Simulation summary

Task: estimate the r²SCAN+rVV10 result for C12H9Cl4NO in P-1.
Answer: shortest H–N bond length 1.01 Å, shortest H–O bond length 1.02 Å, shortest C–H bond length 1.08 Å, shortest C–O bond length 1.34 Å, nearest-neighbour C–C distance 1.38 Å and shortest C–Cl bond length 1.72 Å

Task: estimate the r²SCAN+U result for ZnNiGaO4 in C2/c.
Answer: number of 4p electrons per gallium atom in filled states 0.7, Ga 4p-band center vs. VBM (occupied states) -4.68 eV, number of 2p electrons per oxygen atom in filled states 5.1 and O 2p-band center vs. VBM (occupied states) -3.49 eV

Task: estimate the HSE06 result for NaErCl4 in P2/c (remark: 4f levels left out).
Answer: computed energy gap 6.24 eV

Q: What does HSE06 give for KLaS2 in R-3m?
A: The computed energy gap is 3.48 eV.
In experiments on KLaS2 (R-3m), the band gap is 3.82 eV (doped, band edge in photoluminescence excitation).

Q: What does r²SCAN+SOC give for Fe5Co3 in P4/mmm?
A: The magnetocrystalline anisotropy constant is -0.059 MJ/m³, the magnetocrystalline energy is -0.0042 meV per magnetic atom and the spin-only saturation magnetization μ₀M_s is 2.51 T.

Q: What does r²SCAN give for Nb2RhAu in P4/mmm?
A: The Nb 4d partial density of states at the Fermi level per eV per Nb atom is 1.09, the Rh 4d partial density of states at the Fermi level per eV per Rh atom is 0.45 and the Au 5d partial density of states at the Fermi level per eV per Au atom is 0.14.

Task: estimate the r²SCAN+rVV10 result for CoVSe4 in Cm.
Answer: electronic density of states at the Fermi level N(E_F) 0.14 per eV per atom

Q: What does r²SCAN give for LaAgZn2 in Fm-3m?
A: The real part of the relative permittivity at 633 nm is -7.1 and the dielectric loss factor ε″ at 633 nm wavelength is 21.

Task: estimate the r²SCAN result for RbTeF5 in Pnma.
Answer: m_e* 1.50 m_e

Task: estimate the r²SCAN+U result for Bi2NiZrO6 in P21/c.
Answer: hole effective mass at 6° from the normal to the bc plane 0.99 m_e, b-axis hole mass m_h,b 2.0 m_e and m_h* (6° from c) 3.6 m_e

Q: What does r²SCAN give for Ca2Ag7Al3 in P2/m?
A: The ⟨q_Bader⟩(Ca) is 1.44 e, the ⟨q_Bader⟩(Ag) is -0.75 e and the ⟨q_Bader⟩(Al) is 0.79 e.

Q: What does r²SCAN give for ZnGaAsS in R3m?
A: The unsigned quadrupole coupling constant (QCC) of Ga is 23.6 MHz, the max. NQR freq. (Ga) is 11.8 MHz, the EFG V_zz (As) is -3.73 ×10²¹ V/m², the EFG asymmetry (As) is 0.00, the unsigned quadrupole coupling constant (QCC) of As is 28.0 MHz and the max. NQR freq. (As) is 14.0 MHz.

Q: What does r²SCAN give for GdCuGa3 in I4mm?
A: The electronic density of states at the Fermi level N(E_F) is 0.26 per eV per atom.

Task: estimate the r²SCAN result for Ca3PdAg3 in C2/m.
Answer: EFG V_zz (Pd) -5.64 ×10²¹ V/m², EFG asymmetry (Pd) 0.56, unsigned quadrupole coupling constant (QCC) of Pd 89.9 MHz and max. NQR freq. (Pd) 25.6 MHz

Task: estimate the r²SCAN result for Ca2Ni3RhSi4 in P-4m2.
Answer: interband imaginary permittivity ε″ at 3 eV 9.8 and interband imaginary permittivity ε″ at 5 eV 6.7

Task: estimate the r²SCAN result for Sc3Au4Si4 in Immm.
Answer: interband imaginary permittivity ε″ at 0.5 eV 35, interband imaginary permittivity ε″ at 0.75 eV 21, interband imaginary permittivity ε″ at 1 eV 21, interband imaginary permittivity ε″ at 1.25 eV 21, interband imaginary permittivity ε″ at 1.5 eV 23 and interband imaginary permittivity ε″ at 2 eV 23